Computed values

According to r²SCAN, Bi₂MgLa₄ [I4̄2d] has a volumetric mass density of 6.79 g/cm^3, a signed distance to the hull of all other phases (positive above) of 135 meV/atom, a cohesive energy E_c of 3.82 eV per atom and a DOS(E_F) of 0.95 per eV per atom.
At the r²SCAN+rVV10 level, Tl4Cu5Sc9S18 [P31m] shows an incompressibility of 42 GPa.
At the r²SCAN level, Ti3ZnC [Pm-3m] shows a formation enthalpy of -0.6 eV per atom.
At the r²SCAN level, SrCaCuSF3 [P4/nmm] shows a shear modulus of 35 GPa and an E of 92 GPa.
At the HSE06+D3 level, GaSeBr [R3m] shows a magnetization M of 0.0 Bohr magnetons per atom.
According to HSE, SrTh4(AsO4)6 [P1] has a calculated E_gap of 6.2 eV.
At the r²SCAN+rVV10 level, CrSiTe₃ [R3̄] shows an exfoliation energy of 17.8 meV Å⁻² and an exfoliation energy without dispersion correction of 3.5 meV Å⁻².
At the r²SCAN+rVV10 level, Al₄Tb₃PrCa₄Te₁₆ [P1] shows a formation enthalpy of -1.3 eV per atom.
According to r²SCAN, DyGaO3 [Fddd] has a formation enthalpy of -3.0 eV per atom.
According to r²SCAN, Na2Pd3Pt3GeSi3 [Cm] has a magnetization M of 0.0 Bohr magnetons per atom.
In experiments on Pd13Te3 (Fd-3m), the volume is 15.88 Å³/atom (diffraction). At the r²SCAN level, Pd₁₃Te₃ [Fd3̄m] shows a volume of 16 Å³ per atom.
According to r²SCAN+U, V₂NiO₆ [Pbam] (remark: the magnetic order is undecided) has a site magnetic moment (max.) of 1.68 μ_B, a magnetization of 0.21 T and an energy advantage of parallel spin alignment over the best alternative arrangement of 0.0 meV per magnetic atom.
At the r²SCAN level, the (012) surface of V2Si4O13 [P1] (remark: may be polar) shows a surface energy σ of 1.3 J m⁻².
At the r²SCAN level, TlDy15O23(O2) [P1] shows a signed distance to the hull of all other phases (positive above) of 37 meV/atom.
According to DD-r²SCANH with spin-orbit coupling, Ga₂Si₂O₇ [C2/m] has a calculated E_gap of 7.5 eV.
At the r²SCAN level, a VCuO₃(201̄) slab [C2/m] shows a surface energy σ of 0.2 J m⁻².